FeO(OH) (Pnma): theory against experiment

Volume: calculated: r2SCAN+U 10.26 Å³/atom | expt.: 8.63 Å³/atom (273 K, diffraction)
Formation energy: calculated: r2SCAN+U -1.426 eV/atom | expt.: -562.6 kJ/mol, or -1.458 eV/atom (formation enthalpy, α, goethite, 298 K); -559.3 kJ/mol, or -1.449 eV/atom (formation enthalpy, goethite (α), 298 K)
Density: calculated: r2SCAN+U 3.59 g/cm³ | expt.: 4.26 g/cm³ (goethite, X-ray density)